Computed values

With r2SCAN+D4, we obtain for C8N4S8 (P-1) an E_latt of 197.0 kJ/mol. With r2SCAN meta-GGA, we obtain for lithium perchlorate (F-43m) a ΔEf of -0.61 eV per atom. As measured, LiClO4 (Pnma) has a formation enthalpy of -382.2 kJ/mol (298 K). Calculations on ordered Cs0.2Li0.8Cl (Amm2) with GGA-PBE yield a computed energy gap of 5.32 eV. Calculations on α-PbO2-type germanium dioxide (Pbcn) with r2SCAN meta-GGA yield a volume of 9.1 Å³/atom. As measured, GeO2 (P42/mnm) has a volume of 9.20 Å³/atom (diffraction). Calculations on the rubidium molybdenum fluoride RbMo2F7 (Fm-3m) with r2SCAN+U yield a ΔEf of -2.58 eV per atom. With GGA-PBE, we obtain for BCAO (P-1) a ΔEf of -1.43 eV per atom. With r2SCAN meta-GGA, we obtain for the potassium hafnium rhenium oxide KHfReO6 (Ima2) a volume of 17.0 Å³/atom. Calculations on zirconium triiodide (P-62c) with r2SCAN+D4 yield a net magnetic moment μ of 0.00 μB per atom. Calculations on the Ca-Ni-Pb compound CaNiPb (Pnma) with r2SCAN meta-GGA yield a ΔEf of -0.34 eV per atom. Calculations on antifluorite sodium oxide (element: Na, temperature: 600, vacancies: 0) with PET-MAD, by classical dynamics (remark: an upper limit) yield a log10 of the Na tracer diffusivity (or its upper bound) at 600 K in the defect-free crystal from universal MLIP molecular dynamics of -8.40 cm²/s and a log₁₀ σ_ion of Na (value or upper limit, 600 K, perfect crystal, uMLIP-MD) of -3.25 S/cm. Calculations on the sodium europium gadolinium fluoride NaEuGdF6 (P3) with GGA-PBE yield a ΔEf of -3.70 eV per atom. Calculations on Er7Ru2Po2 (Imm2) with r2SCAN meta-GGA (remark: 4f levels left out) yield a computed energy gap of 0.00 eV. With GGA-PBE, we obtain for Ag2BaHg2O4 (P4/nbm) a volume of 19.1 Å³/atom. When it is measured, the volume is 18.11 Å³/atom (diffraction). With r2SCAN+U, we obtain for the cerium tin fluoride CeSnF7 (P2_1) a volume of 16.5 Å³/atom. With r2SCAN+U, we obtain for the cobalt platinum oxide CoPt2O3 (C2) a shear modulus of 75.6 GPa and an elastic modulus of 203 GPa. With r2SCAN meta-GGA, we obtain for KNaSO4 (Cc) a net magnetic moment μ of 0.00 μB per atom. With HSE06 hybrid DFT, we obtain for the hafnium vanadium fluoride HfVF8 (C2/c) a computed energy gap of 4.00 eV. Calculations on the Li-Rh compound Li7Rh (Pmna) with r2SCAN meta-GGA yield a net magnetic moment μ of 0.00 μB per atom. With GGA-PBE, we obtain for the tantalum aluminum carbide Ta5Al3C (P6_3/mcm) a net magnetic moment μ of 0.00 μB per atom. Calculations on the potassium nickel antimonide KNiSb (Pnma) with r2SCAN meta-GGA yield a volume of 28.3 Å³/atom. Calculations on Na5Li3Fe2O10 (P-1) with r2SCAN+U yield a ΔEf of -1.53 eV per atom. With HSE06 hybrid DFT, we obtain for OsNCl3 (P4_2nm) a computed min. direct gap of 1.77 eV. Calculations on the manganese iron silicide MnFeSi (Pnma) with r2SCAN meta-GGA yield a volume of 12.3 Å³/atom. Calculations on In2Se3 (R3m) with r2SCAN meta-GGA yield a computed energy gap of 0.98 eV. When it is measured, the band gap is 1.25 eV (alpha (3R), rhombohedral layered, 300 K, scanning tunnelling spectroscopy). With r2SCAN linear response, Monte Carlo, we obtain for the calcium chromium phosphide CaCrP (P4/nmm) a T_N (linear response) of 759 K. Calculations on the potassium gold hydride KAuH2 (I4/mcm) with PBEsol, on the structure from r2SCAN+rVV10 yield an electronic dielectric constant calculated with PBEsol of 6.02. Calculations on ordered Rb0.5Na0.5SiH3 (Cm) with r2SCAN meta-GGA yield a density of 1.72 g/cc and a cohesive energy of 2.65 eV per atom. Calculations on the rubidium tin tantalum oxide RbSn2Ta3O10 (Amm2) with r2SCAN meta-GGA yield a net magnetic moment μ of 0.00 μB per atom. Calculations on lithium antimonide (Fm-3m) with diffusion Monte Carlo on cohesion (with LDA's fixed nodes) yield a cohesive energy E_coh from diffusion quantum Monte Carlo of 2.57 eV per atom. With HSE06 hybrid DFT, we obtain for the sodium palladium oxide Na2PdO2 (Immm) a computed min. direct gap of 3.80 eV. With r2SCAN meta-GGA, we obtain for ScReB4 (P6/mmm) a computed energy gap of 0.00 eV. With r2SCAN+rVV10, we obtain for T-lanthanum cuprate (I4/mmm) a volume of 13.3 Å³/atom. In the lab, La2CuO4 (Cmce) shows a volume of 13.63 Å³/atom (diffraction).